Calculated properties

## Li$_4$SrSe$_2$I$_2$ (P4/mmm)
PBEsol results
bulk modulus: 24 GPa

## PrAuCd (P6$_3$/mmc)
PET-OMat-S (machine-learned potential) results
bulk modulus: 61 GPa

## enargite (Cu$_3$AsS$_4$), ε$_{biax}$ = -0.8% in the (001) plane
r²SCAN results
volume: 17.9 Å³/atom
lab value: unstrained Cu3AsS4 (Pmn21): volume = 18.27 Å³/atom (diffraction)

## AuHO$_2$, nanosheet, +0.75% uniaxial strain along the shortest lattice vector
PET-OMat-S+D3(BJ) (machine-learned potential) results
energy relative to the unstrained cell: 0.437 meV/atom
uniaxial stress, positive in tension: 0.591 N/m

## B19 WIr (Pmma), +1.12% shear strain between [001] and [010]
PBEsol results
density of states within about 0.2 eV of the Fermi level: 0.611 states/eV per atom
mean Fermi velocity: 5.815 10⁵ m/s
energy relative to the unstrained cell: 1.000 meV/atom
shear stress: 1.923 GPa

## epsilon-ditungsten carbide, ε$_{biax}$ = -2.25% in the (0001) plane
rSCAN results
volume: 12.2 Å³/atom

## MoSSe (P$\bar{6}$m2), +3% biaxial strain parallel to (0001), zero out-of-plane strain
HSE06@PBE results
calculated band gap: 0.68 eV
lab value: MoSSe (P3m1): optical gap = 1.68 eV (film, 1 layer, photoluminescence)

## RuCo$_2$Ni (P4/mmm)
LAK results
net magnetic moment: 1.56 μB/atom

## Fe$_3$CoNi (Fmm2)
PBEsol results
volume: 10.9 Å³/atom

## MgZnO$_2$ (Pmn2$_1$)
PBE results
lattice constant a: 3.300 Å
lattice constant b: 5.669 Å
lattice constant c: 5.241 Å
density: 4.122 g/cm³
mean distance to the nearest neighbour: 1.990 Å

## Cd2HgZn3Te6 (P3m1)
PBEsol results
density: 6.171 g/cm³
mean distance to the nearest neighbour: 2.699 Å
lattice constant a: 4.428 Å
lattice constant c: 21.98 Å
mean distance from the Te site to its 4 nearest neighbours: 2.726 Å

## LaRu$_3$Si$_2$ (P6/mmm)
PBEsol results
remark: doubtful
density of states within about 0.2 eV of the Fermi level: 0.943 states/eV per atom